Q: What does r2SCAN0 give for α-uranium disilicide?
A: The spin contribution to the U magnetic moment is 2.46 μ_B.

Task: estimate the BEEF-vdW result for UB4 in P4/mbm.
Answer: spin contribution to the U magnetic moment 1.49 μ_B

Task: estimate the BEEF-vdW result for UO2 in Fm-3m.
Answer: spin contribution to the U magnetic moment 1.77 μ_B
Measurements on UO2 (Fm-3m) find an ordered moment of 1.74 μB (fluorite, for U, 5 K).

Q: What does HSEsol give for UAs₂ (uranium diarsenide) in P4/nmm, #129?
A: The spin contribution to the U magnetic moment is 1.90 μ_B.
When UAs2 (P4/nmm) is measured, the ordered moment is 1.6 μB (tetragonal, for U, neutron diffraction).